Simulation summary

| formula | space group | method | modulus of rigidity (G) [GPa] | E [GPa] | expt. |
|---|---|---|---|---|---|
| AlRuO4 | I41md, No. 109 | DFT-r2SCAN | 111 | 288 | - |
| orthorhombic W2C | - | DFT-r2SCAN | 176 | 453 | W2C (β): Young's modulus = 420 GPa |
| CaCo2Ge2 | I4/mmm, No. 139 | DFT-r2SCAN | 68 | 162 | - |
| Ba3Pt2Zn2As4 | P-3m1, No. 164 | DFT-r2SCAN | 32 | 84 | - |
| AlPO4 | P21, No. 4 | DFT-r2SCAN | 20 | 44 | AlPO4 (berlinite, P3121): shear modulus = 33 GPa (single crystal, 298 K, isotropic average) |
| B20 CoSi | P213, No. 198 | DFT-PBEsol | 128 | 326 | - |
| Ca3Al2As4 | C2/c, No. 15 | DFT-r2SCAN | 34 | 85 | - |
| C15 HfFe2 | Fd-3m | DFT-r2SCAN | 97 | 241 | - |
| CrNi14Ga | P4/mmm, No. 123 | DFT-r2SCAN | 100 | 257 | - |
| V5Au | P-3c1, No. 165 | DFT-r2SCAN | 91 | 230 | - |
| ScMoB4 | P6/mmm, No. 191 | DFT-r2SCAN | 221 | 512 | - |
| Al7W12MoO48 | P1 | DFT-r2SCAN | 38 | 89 | - |
| RbErS2 | R-3m, No. 166 | r²SCAN+rVV10 | 32 | 79 | - |
| BaSrAg3 | Cmcm, No. 63 | DFT-r2SCAN | 15 | 40 | - |
| Mg3Hg12FeS16 | I-43m | r²SCAN+rVV10 | 14 | 40 | - |
| Hf3N4 | Cmcm, No. 63 | DFT-r2SCAN | 137 | 347 | - |
| SrPd2In | Pna21 | r²SCAN+rVV10 | 26 | 72 | - |
| Sc4PdTe | P21/m, No. 11 | DFT-r2SCAN | 37 | 97 | - |
| Dy5Cd | Cmmm | DFT-r2SCAN | 24 | 62 | - |
| NaInSn2 | P212121, No. 19 | DFT-r2SCAN | 20 | 51 | - |
| Nb3B2 | P4/mbm, No. 127 | DFT-PBEsol | 179 | 434 | - |
| BiPd2Te3 | P-3m1, No. 164 | DFT-r2SCAN | 21 | 56 | - |
| Ba4HfO6 | R-3c | r²SCAN+rVV10 | 42 | 108 | - |
| AcVO3 | Pm-3m | DFT-r2SCAN | 103 | 263 | - |
| Ag2CdSiS4 | Pc, No. 7 | r²SCAN+rVV10 | 15 | 41 | - |
| P-Ti3AlC | - | r²SCAN+rVV10 | 110 | 271 | shear modulus = 83.4 GPa (powder), Young's modulus = 208.9 GPa (powder) |
| Na2CuAs | Cmcm, No. 63 | DFT-PBEsol | 20 | 50 | - |
| Zn16SbSe15 | Cm, No. 8 | DFT-PBEsol | 21 | 56 | - |
| Mg3Ga2S6 | R3 | DFT-r2SCAN | 21 | 53 | - |
| CaPdZn | Pnma | DFT-r2SCAN | 25 | 67 | - |
| Nb2Co4P3 | P-62m | DFT-r2SCAN | 124 | 317 | - |
| Sr6Pt | Pnma | DFT-r2SCAN | 8 | 21 | - |